Calculated properties

Formula & Space group & Functional & Volume per atom [Å^3/atom] & experiment \\
\hline
rhombohedral Hf₄GeSe₉ & R-3m & r2SCAN+rVV10 & 25.7 & - \\
monoclinic SrLu₃AlSiO₉ & P2₁/c & r2SCAN & 13.4 & - \\
rhombohedral Ti₄C₃O & R-3m & r2SCAN & 10.1 & - \\
monoclinic copper molybdenum oxide CuMoO₄ & C2/c & r2SCAN+U & 15.9 & CuMoO4 (P-1): volume 12.68 Å³/atom (diffraction) \\